Li2CaAg2P2 (R-3m) by PET-OMAD-S (machine-learned potential) (remark: without LO-TO splitting) => top zone-centre optical mode 399 cm^-1
Al5Cu4Ir (P4/mmm) by DFT (PBEsol) (remark: without LO-TO splitting) => top zone-centre optical mode 384 cm^-1
LiSrHfNbO6 (F-43m) by DFT (PBEsol) (remark: without LO-TO splitting) => top zone-centre optical mode 910 cm^-1
cubic NiO, +1.6% (001) biaxial strain by DFT (r2SCAN) (remark: not the ground state; without LO-TO splitting) => top zone-centre optical mode 322 cm^-1 [measured: NiO (Fm-3m): highest zone-centre phonon 399 cm⁻¹ (at room temperature, by infrared reflectivity, on a single crystal)]
L12 TiPd3 (Pm-3m), +1.2% biaxial strain in the (111) plane by hybrid DFT (HSE06) (remark: without LO-TO splitting) => top zone-centre optical mode 216 cm^-1
Rh3V2 (Immm) by PET-MAD-S 1.6 (machine-learned potential) (remark: without LO-TO splitting) => top zone-centre optical mode 255 cm^-1
Al5Cu2NiCo2 (Cm) by SevenNet-l3i5 (machine-learned potential) (remark: without LO-TO splitting) => top zone-centre optical mode 410 cm^-1
CaZn2S3 (C2/m) by DFT (r2SCAN) (remark: without LO-TO splitting) => top zone-centre optical mode 313 cm^-1
AuPtCa2 (Amm2), uniaxially strained by +2.4% along [100] by DFT (r2SCAN) (remark: without LO-TO splitting) => top zone-centre optical mode 210 cm^-1
Ni8Sb2P (C2/m) by DFT (PBEsol) (remark: doubtful: it relaxed to a cell whose proportions differ from the given one's by over 8%; without LO-TO splitting) => top zone-centre optical mode 482 cm^-1
BaC4O4 (I4_1/amd) by MACE-MPA-0 (machine-learned potential) (remark: without LO-TO splitting) => top zone-centre optical mode 2093 cm^-1
Mn4Nb2GeSi (P4/mmm) by PET-OMat-S (machine-learned potential) (remark: without LO-TO splitting) => top zone-centre optical mode 352 cm^-1
InAlO3 (R3c), -3% biaxial strain in the (10-10) plane, other dimensions held by DFT (r2SCAN) (remark: without LO-TO splitting) => top zone-centre optical mode 765 cm^-1
Al4BPAs4 (Imm2) by GFN1-xTB (tight binding) (remark: without LO-TO splitting) => top zone-centre optical mode 559 cm^-1
AuMgSb (P6_3mc) by MACE-MPA-0 (machine-learned potential) (remark: without LO-TO splitting) => top zone-centre optical mode 182 cm^-1
Hf6CO2 (P-31m) by hybrid DFT (HSE06) (remark: without LO-TO splitting) => top zone-centre optical mode 597 cm^-1
AlKMg2Te4 (I-42m) by SevenNet-0 (machine-learned potential) (remark: doubtful: it relaxed to a cell whose proportions differ from the given one's by over 8%; without LO-TO splitting) => top zone-centre optical mode 290 cm^-1
ZrCoMnSi2 (I-4m2) by DFT (PBEsol) (remark: without LO-TO splitting) => top zone-centre optical mode 445 cm^-1
C4H6I2N2Zn (Cmcm), at 8 GPa by r2SCAN+D3(BJ) (remark: without LO-TO splitting) => top zone-centre optical mode 3265 cm^-1
Al4Co8Nb3Hf (Pm-3m) by MACE-MPA-0 (machine-learned potential) (remark: without LO-TO splitting) => top zone-centre optical mode 343 cm^-1
C20H18 (C2), pressure: 3 GPa by r2SCAN+D3(BJ) (remark: without LO-TO splitting) => top zone-centre optical mode 3217 cm^-1
C8H6Se2 (P2_1/c) by rVV10 (remark: without LO-TO splitting) => top zone-centre optical mode 3153 cm^-1
CoFe2LuC (P4/mmm) by SevenNet-l3i5 (machine-learned potential) (remark: without LO-TO splitting) => top zone-centre optical mode 443 cm^-1
LuOH (R-3m) by GAM (remark: without LO-TO splitting) => top zone-centre optical mode 1125 cm^-1